Within DFT-LDA, trigonal C2Cs2Pd [P-3m1] is found to have an atomic volume of 26.7 Å³ per atom. In experiments on C2Cs2Pd (P-3m1), the volume is 29.02 Å³/atom (diffraction).

Within DFT (PBEsol), Al4AsP3 [P-43m] is found to have a mass density of 2.719 g/cm3, a mean nearest-neighbor separation of 2.385 Å, a lattice parameter a of 5.522 Å, an average distance between As and its 4 nearest neighbours of 2.433 Å and an average distance between P and its 4 nearest neighbours of 2.378 Å.

cubic Ir3Pd [Pm-3m] was studied in PW91 (remark: doubtful: it includes the strain energy of another functional's geometry), where its mixing energy relative to Pd and Ir in the Fm-3m structure equals 176.6 meV per atom.

Within DFT (r2SCAN), Li3Sb [Fm-3m] is found to have an atomic volume of 17.4 Å³ per atom. Experimentally, it has a volume of 17.64 Å³/atom (diffraction).

trigonal C3TaTi2 [P-3m1] (keeping the ZrTi2C3 lattice) was studied in DFT (PBE), where its computed electronic band gap equals 0.00 eV.

antifluorite dimagnesium silicide (uniaxial [110] strain of -2.25%) was studied in DFT (PBEsol), where its Hill-averaged shear modulus GH equals 45.17 GPa, its Young's modulus E in the Hill approximation equals 108.2 GPa, its energy difference ΔE with respect to the unstrained lattice equals 3.858 meV per atom, its uniaxial normal stress (compression negative) equals -2.521 GPa, its Poisson's ratio (Hill) equals 0.197 and its longitudinal sound velocity vl (polycrystalline) equals 7.652 km s⁻¹. When unstrained Mg2Si (Fm-3m) is measured, the shear modulus is 47.6 GPa (single crystal, isotropic average of measured single-crystal elastic constants) and the Poisson's ratio is 0.18. When unstrained Mg2Si (antifluorite, Fm-3m) is measured, the Young's modulus is 120 GPa.

Within DFT (PBEsol), cubic InPd [Pm-3m] is found to have a mass density of 10.73 g/cm3, a mean nearest-neighbor separation of 2.812 Å, a lattice parameter a of 3.247 Å and an average of the 8 shortest interatomic distances from the In site of 2.812 Å. As measured, it has a = 3.22 Å (CsCl type).

Within DFT (PBEsol), zinc-blende ZnS [F-43m] (at 3 GPa) is found to have a bulk modulus B of 93 GPa. In the lab, ZnS (zincblende, F-43m) at ambient pressure shows a bulk modulus of 75 GPa.

tetragonal BGeLiS4 [I-4] was studied in HSE06@PBE, where its computed smallest valence-to-conduction band gap at the same k-point equals 4.058 eV.

Within DFT (PBEsol), Rb3As [P63/mmc] (remark: doubtful) is found to have a DOS near EF (about ±0.2 eV) of 0.082 states/eV per atom.

Within DFT (PBEsol), rock-salt lanthanum monotelluride [Fm-3m] is found to have a bulk modulus B of 62 GPa. Measurements on it find a bulk modulus of 60.6 GPa.

Within PET-MAD-S 1.6 (machine-learned potential), tetragonal Mo2Ti [I4/mmm] is found to have an atomic volume of 16.0 Å³ per atom.

Within DFT (PBEsol), delafossite CuO2Rh [R-3m] is found to have an orientationally averaged effective hole mass (harmonic average) of 1.946 m_e.

Ga4P3As [P-4m2] was studied in GW (G0W0@PBEsol), where its computed smallest valence-to-conduction band gap at the same k-point equals 1.971 eV.

cubic NaZn3 [Pm-3m] was studied in DFT (PBEsol), where its longitudinal sound velocity vl (polycrystalline) equals 3.578 km s⁻¹, its polycrystalline shear wave velocity equals 1.833 km s⁻¹ and its Debye temperature ΘD from the average sound velocity equals 238.0 K.

Within DFT (PBEsol), tetragonal La2PTe [P4/mmm] is found to have a polycrystalline shear wave velocity of 2.497 km s⁻¹ and a Debye temperature ΘD from the average sound velocity of 267.3 K.

Al2InN3 [P-3m1] was studied in DFT (PBEsol) (remark: doubtful), where its orientationally averaged effective hole mass (harmonic average) equals 0.678 m_e.

CaF2-type Ga2Pt ((110) biaxial strain, ε = +2%) was studied in DFT (PBEsol), where its atomic volume equals 17.4 Å³ per atom. Measurements on unstrained Ga2Pt (Fm-3m) find a volume of 17.21 Å³/atom (diffraction).

Within DFT (PBEsol), ZrSi2N3 [P-3m1] is found to have an elastic stiffness constant C33 of 462.0 GPa, an elastic stiffness constant C44 of 173.5 GPa, an orientationally averaged unscreened plasma frequency of 5.922 eV, an in-plane Drude plasma frequency of 7.203 eV, a Drude ħω_p (c-axis component) of 1.210 eV and a (ρλ)_avg over directions of 10.52 10⁻¹⁶ Ω m².

Within DFT (PBEsol), zinc-blende cadmium(II) telluride [F-43m] (at 2 gigapascals) is found to have a lattice parameter a of 6.378 Å, a mass density of 6.144 g/cm3, a mean nearest-neighbor separation of 2.762 Å, a shortest Cd nearest-neighbour distance of 2.762 Å, a longest Cd–neighbour distance in the first coordination sphere of 2.762 Å and a ΔV/V0 of -4.180 %. Experiment gives CdTe (cubic, F-43m) at ambient pressure a density of 5.86 g/cm³. Experiment gives CdTe (zincblende, F-43m) at ambient pressure a = 6.482 Å (298 K).

Within DFT (r2SCAN), Ru2AlSi [P4/mmm] (1 + 1 superlattice) is found to have a Hill-averaged shear modulus GH of 135.2 GPa, a Young's modulus E in the Hill approximation of 344.2 GPa, an orientationally averaged unscreened plasma frequency of 6.668 eV, an in-plane Drude plasma frequency of 6.804 eV, a Drude ħω_p (c-axis component) of 6.388 eV and a (ρλ)_avg over directions of 9.465 10⁻¹⁶ Ω m².

B2 caesium chloride (at 6 gigapascals) was studied in DFT (PBEsol), where its Poisson's ratio (Hill) equals 0.288, its longitudinal sound velocity vl (polycrystalline) equals 3.938 km s⁻¹, its polycrystalline shear wave velocity equals 2.148 km s⁻¹ and its Debye temperature ΘD from the average sound velocity equals 235.4 K. As measured, CsCl (CsCl structure, Pm-3m) at ambient pressure has a Debye temperature of 159 K (298 K, from elastic constants, from room-temperature elastic constants). As measured, CsCl (CsCl type, Pm-3m) at ambient pressure has a longitudinal speed of sound of 2.809 km/s (298 K, Hill average from single-crystal constants, ultrasonic pulse) and a transverse speed of sound of 1.576 km/s (293 K, Hill average from single-crystal constants, ultrasonic pulse). As measured, CsCl (Pm-3m) at ambient pressure has a Poisson's ratio of 0.27.

hcp lutecium was studied in DFT (r2SCAN), where its avg. Fermi velocity vF equals 3.012 10⁵ m/s, its orientationally averaged unscreened plasma frequency equals 4.094 eV, its in-plane Drude plasma frequency equals 3.412 eV, its Drude ħω_p (c-axis component) equals 5.197 eV, its (ρλ)_avg over directions equals 10.14 10⁻¹⁶ Ω m² and its (ρλ)_ab equals 15.45 10⁻¹⁶ Ω m².

Within SCAN, antifluorite dipotassium telluride (uniaxial [001] strain of +1%) is found to have an effective mass of electrons of 0.31 m_e.

Within DFT (r2SCAN), hexagonal titanium diboride (uniaxial [1-100] strain of -2.4%) is found to have a DOS near EF (about ±0.2 eV) of 0.121 states/eV per atom, an orientationally averaged unscreened plasma frequency of 3.814 eV, a (ρλ)_avg over directions of 22.80 10⁻¹⁶ Ω m², an energy difference ΔE with respect to the unstrained lattice of 10.49 meV per atom and a uniaxial normal stress (compression negative) of -16.66 GPa.

Within DFT (PBEsol), hcp elemental silver ((0001) biaxial strain, ε = +1%) is found to have a lattice parameter a of 2.900 Å, a lattice parameter c of 4.643 Å, a mass density of 10.59 g/cm3, a mean nearest-neighbor separation of 2.862 Å, a shortest Ag nearest-neighbour distance of 2.862 Å and a longest Ag–neighbour distance in the first coordination sphere of 2.900 Å. In the lab, unstrained Ag (Fm-3m) shows a density of 10490 kg/m³, or 10.49 g/cm³ (>99% pure). In the lab, unstrained Ag (P63/mmc) shows a = 2.93, c = 4.79 Å (diffraction).

Within GW (G0W0@PBE), hexagonal boron nitride (BN) [P-6m2] ((0001) biaxial strain, ε = -3%) is found to have a computed electronic band gap of 6.20 eV. Experimentally, unstrained BN (P-6m2) has an optical gap of 6.04 eV (deep-UV cryogenic micro-photoluminescence of the exciton).

ScAlN2 [R3m] was studied in PET-OMAD-S (machine-learned potential) (remark: without LO-TO splitting), where its highest phonon wavenumber at q = 0 (without LO–TO splitting) equals 689 cm⁻¹.

Within vdW-DF-C09, rock-salt barium monoselenide (uniaxial [110] strain of -1%) is found to have an atomic volume of 35.3 Å³ per atom. When unstrained BaSe (Fm-3m) is measured, the volume is 35.94 Å³/atom (diffraction).

LiZnP [F-43m] (-0.75% uniaxial strain along [111]) was studied in HSE06@PBE, where its computed smallest valence-to-conduction band gap at the same k-point equals 2.590 eV.

Within PET-OMAD-S (machine-learned potential), rhombohedral Ge2TaZr [R-3m] is found to have a ΔHf of -0.45 eV atom⁻¹.

Mg3Be [P63/mmc] was studied in DFT (PBE), where its computed electronic band gap equals 0.00 eV.